Simulation summary

compound & symmetry & case & theory & remark & result & experiment \\
\hline
zinc-blende GaN & - & - & rVV10 & - & crystal density 5.786 g/cm^3; average nearest-neighbor distance 1.983 Å; lattice constant a 4.581 Å; mean distance between the gallium site and the 3 closest atoms 1.983 Å & density = 6.095 g/cm³ (zincblende), a = 4.5 Å (cubic) \\
Sn3Ge2Pb9 & R3m & - & r²SCAN & doubtful: it includes the strain energy of another functional's geometry & E_f 0.19 eV per atom & - \\
InLi3 & I4/mmm & - & PET-MAD-S 1.6 (machine-learned potential) & - & cell volume per atom 18.3 Å³ per atom & - \\
AuCu3-type In3Sc & Pm-3m & -1% biaxial strain in the (001) plane & GGA-PBEsol & - & average DOS within approximately ±0.2 eV of the Fermi level 0.489 states/eV per atom; mean Fermi speed 5.867 10⁵ m/s; strain-induced change in total energy 2.230 meV per atom; avg. in-plane stress (+ = tension) -1.323 GPa & - \\
CdCl2 & P42/mnm & - & HSE06@PBE & - & computed VBM–CBM gap 3.77 eV & CdCl2 (phase not stated): band gap = 6.7 eV (35 K, approximate, onset of interband transition above exciton peak, reflectance) \\
NbS7SeW3 & Pm & -2% biaxial strain in the (001) plane & PBE+D3(BJ) & - & strain-induced change in total energy 12.88 meV per atom; avg. in-plane stress (+ = tension) -5.899 GPa & - \\
Cd3Ga & R-3m & - & GGA-PBE & - & average DOS within approximately ±0.2 eV of the Fermi level 0.359 states/eV per atom; mean Fermi speed 9.300 10⁵ m/s & - \\
Nb2ReS8W & Pmm2 & -2% biaxial strain in the (001) plane & r2SCAN+D3(BJ) & - & lattice constant a 3.160 Å; cell length b 11.98 Å; c 5.628 Å; crystal density 6.331 g/cm^3; average nearest-neighbor distance 2.403 Å; shortest W–neighbor distance in the first coordination shell 2.400 Å & - \\
TaCoTi & P3m1 & - & MACE-MPA-0 (machine-learned potential) & without LO-TO splitting & highest Γ-point phonon frequency 186 cm^-1 & - \\
CHf3N3Si & P4mm & - & r²SCAN & - & average DOS within approximately ±0.2 eV of the Fermi level 0.234 states/eV per atom & - \\
ordered Si0.5Ge0.5 & P6_3/mmc & - & GGA-PBEsol & - & cell volume per atom 17.7 Å³ per atom & - \\
AuBeSb & P6_3mc & - & GGA-PBEsol & - & bulk modulus K 72 GPa & - \\
ordered GeS0.5Te0.5 & Pm & -1.6% biaxial strain in the (001) plane & PET-OMat-S (machine-learned potential) & without LO-TO splitting & highest Γ-point phonon frequency 246 cm^-1 & - \\
AsNb & I4_1md & - & PET-OMAD-S (machine-learned potential) & - & cell volume per atom 17.2 Å³ per atom & volume = 17.39 Å³/atom (diffraction) \\
F2P2PtZr & Pm & - & PBE+D3(BJ) & - & E_f -1.55 eV per atom & - \\
AlAs2B & Pmm2 & - & r2SCAN+D3(BJ) & - & crystal density 3.525 g/cm^3; average nearest-neighbor distance 2.062 Å; lattice constant a 3.634 Å; cell length b 7.424 Å; c 13.11 Å; mean first-shell distance at the As site 2.058 Å & - \\